Calculated properties

We ran LDA on NbSi4Ti (space group C2/m, no. 12) and found that its mean atomic volume is 14.1 Å^3/atom.
We ran PBE+U on La4Os4Fe2O19 (space group I222) and found that its E_f is -2.38 eV per atom.
We ran GGA-PBEsol on cubic Mg2Sn and found that its density of states within about 0.2 eV of the Fermi energy is 0.070 states/eV per atom.
When 2H-SeZn (+1.5% biaxial strain in the (0001) plane) is calculated with GGA-PBEsol (remark: without LO-TO splitting), the highest Γ-point phonon frequency is 212 cm^-1. Experiment gives unstrained SeZn (zincblende, F-43m) a highest zone-centre phonon of 207 cm⁻¹ (Raman scattering).
When C2MoSi (space group P6_3mc, no. 186) (+1% biaxial strain in the (0001) plane) is calculated with GGA-PBEsol, the density of states within about 0.2 eV of the Fermi energy is 0.341 states/eV per atom, the E_strain is 3.268 meV/atom and the average in-plane stress (tensile positive) is 4.617 GPa.
When Na3As-type AsRb3 (space group P6_3/mmc, no. 194) (+2% biaxial strain in the (0001) plane, other dimensions held) is calculated with GGA-PBE, the lowest q = 0 optical phonon frequency ν_opt (minus sign if imaginary) is 32.14 cm^-1.
When Co2HfSi (space group P4/mmm, no. 123) (+0.5% uniaxial strain along [110]) is calculated with rev-vdW-DF2, the density of states within about 0.2 eV of the Fermi energy is 0.694 states/eV per atom.
We ran r2SCAN+D3(BJ) on Ag2CuBi (space group P3m1) (at 2.5 GPa) (remark: doubtful: the k-mesh, or the interpolation on it, may be too coarse) and found that its density of states within about 0.2 eV of the Fermi energy is 0.331 states/eV per atom and its average electron speed at the Fermi level is 8.973 10⁵ m/s.
When AgAu2Sn (space group P-6m2, no. 187) is calculated with SevenNet-l3i5 (machine-learned potential), the E_f is -0.07 eV per atom.
When GeO2 (space group I-4m2, no. 119) is calculated with rSCAN (remark: doubtful: it includes the strain energy of another functional's geometry), the E_f is -1.75 eV per atom. Measurements on GeO2 (phase not stated) find a formation enthalpy of -580 kJ/mol, or -2.004 eV/atom (298 K).
We ran r²SCAN on ordered AlP0.25Sb0.25As0.5 (space group I-4, no. 82) (+2.4% biaxial strain in the (110) plane) and found that its ε⊥ (normal to the (110) plane) is -1.264 %.
When ordered Hg0.5Zn0.5Se (space group P3m1, no. 156) is calculated with Stillinger-Weber (force field), the mean atomic volume is 25.3 Å^3/atom.
When Mg2O3Zn (space group Immm, no. 71) (-2% biaxial strain in the (010) plane) is calculated with revPBE, the calculated lowest direct band-gap energy E_dir is 3.380 eV.
We ran GGA-PBEsol on B1 CZr and found that its elastic stiffness constant C44 is 156.7 GPa, its Voigt-Reuss-Hill Poisson ratio ν_VRH is 0.207, its polycrystalline longitudinal sound velocity is 8.323 km s⁻¹, its vt (polycrystal) is 5.059 km s⁻¹ and its elastic-constant Debye temperature TD is 713.4 K. When CZr (Fm-3m) is measured, the C44 is 159.3 GPa (single crystal, 298 K, carbon-deficient, ZrC0.89 to ZrC0.94), the Poisson's ratio is 0.19 (298 K), the longitudinal speed of sound is 8.24 km/s (298 K) and the Debye temperature is 700 K (from elastic constants, per gram-atom of alloy).
We ran GGA-PBE on MnTe (space group Fm-3m, no. 225) and found that its elastic stiffness constant C12 is 14.16 GPa, its elastic stiffness constant C44 is 22.20 GPa, its largest single-site spin moment (m_max) is 4.088 μ_B, its Voigt-Reuss-Hill Poisson ratio ν_VRH is 0.221, its polycrystalline longitudinal sound velocity is 3.523 km s⁻¹ and its vt (polycrystal) is 2.108 km s⁻¹. In experiments on MnTe (NiAs type, P63/mmc), the ordered moment is 5 μB (for Mn). In experiments on MnTe (hexagonal, P63/mmc), the longitudinal speed of sound is 3.42 km/s (82 K, in 40 kOe magnetic field) and the transverse speed of sound is 1.83 km/s (81 K, in 40 kOe magnetic field).
We ran PET-MAD-S 1.6 (machine-learned potential) on ordered Cd0.5Zn0.5Se (space group P3m1, no. 156) (+1% biaxial strain in the (0001) plane, other dimensions held) and found that its E_strain is 1.828 meV/atom and its average in-plane stress (tensile positive) is 1.121 GPa.
When La4O4SSe (space group P2/m, no. 10) (+2.4% biaxial strain in the (001) plane) is calculated with SevenNet-0 (machine-learned potential), the E_strain is 10.05 meV/atom and the average in-plane stress (tensile positive) is 3.186 GPa.
When WSSe (space group R3m) is calculated with LDA, the mean atomic volume is 18.2 Å^3/atom.
We ran HSE on gamma-Ge3N4 (space group Fd-3m) (+1% uniaxial strain along [110]) and found that its calculated lowest direct band-gap energy E_dir is 3.069 eV.
When Mg2SSe (space group P4/mmm) (-1.5% uniaxial strain along [110]) is calculated with LDA, the directional harmonic mean hole mass ⟨1/mh*⟩⁻¹ is 0.398 m₀.
We ran GGA-PBE on ordered Sn0.5Ge2.5N4 (space group F-43m, no. 216) and found that its mean atomic volume is 10.8 Å^3/atom.
When CdCoO2 (space group R-3m) (+2.4% biaxial strain in the (0001) plane) is calculated with GGA-PBEsol, the average electron speed at the Fermi level is 0.693 10⁵ m/s, the spin polarization near EF is -98.52 % and the largest single-site spin moment (m_max) is 2.522 μ_B.
When TlInI2 (space group P4/mmm) is calculated with GGA-PBEsol, the elastic stiffness constant C33 is 39.36 GPa, the elastic stiffness constant C44 is 8.42 GPa, the Voigt-Reuss-Hill Poisson ratio ν_VRH is 0.322, the polycrystalline longitudinal sound velocity is 2.307 km s⁻¹, the vt (polycrystal) is 1.182 km s⁻¹ and the elastic-constant Debye temperature TD is 120.7 K.
When AgBi2Sb2 (space group P-3m1, no. 164) (at 2 GPa) is calculated with r²SCAN, the density of states within about 0.2 eV of the Fermi energy is 0.456 states/eV per atom.
We ran GGA-PBE on C3Ga2InTl3 (space group P-62m, no. 189) and found that its density of states within about 0.2 eV of the Fermi energy is 0.289 states/eV per atom.
When CoFe6Ni (space group Amm2, no. 38) (+1% biaxial strain in the (001) plane, other dimensions held) is calculated with GGA-PBEsol, the net magnetization is 2.18 μ_B/atom.
We ran PET-OMAD-S (machine-learned potential) on NbNiSi (space group F-43m, no. 216) (at 1.5 GPa) (remark: without LO-TO splitting) and found that its highest Γ-point phonon frequency is 305 cm^-1.
We ran MACE-MPA-0 (machine-learned potential) on HfN4Nb3 (space group P-6m2, no. 187) and found that its lowest q = 0 optical phonon frequency ν_opt (minus sign if imaginary) is 109.3 cm^-1.
When As4Co3Sc2 (space group I4/mmm, no. 139) is calculated with GGA-PBE, the lattice parameter a is 3.839 Å and the c-axis length is 37.97 Å.
We ran GFN1-xTB (tight binding) on In3GaAl2P6 (space group P3m1) and found that its modulus of rigidity (Hill average) is 30.03 GPa, its isotropic Young's modulus in the Voigt–Reuss–Hill (VRH) scheme is 78.70 GPa, its elastic stiffness constant C11 is 110.5 GPa, its elastic stiffness constant C12 is 47.03 GPa, its elastic stiffness constant C13 is 44.37 GPa and its elastic stiffness constant C33 is 130.9 GPa.
When L12 Fe3Pd (space group Pm-3m, no. 221) is calculated with GGA-PBEsol, the mean atomic volume is 12.4 Å^3/atom. When it is measured, the volume is 13.91 Å³/atom (diffraction).
We ran MACE-MPA-0+D3(BJ) (machine-learned potential) on Cd3Hg3SSe5 (space group P3m1, no. 156) and found that its elastic stiffness constant C44 is 9.07 GPa, its Voigt-Reuss-Hill Poisson ratio ν_VRH is 0.392, its polycrystalline longitudinal sound velocity is 3.010 km s⁻¹, its vt (polycrystal) is 1.266 km s⁻¹ and its elastic-constant Debye temperature TD is 139.3 K.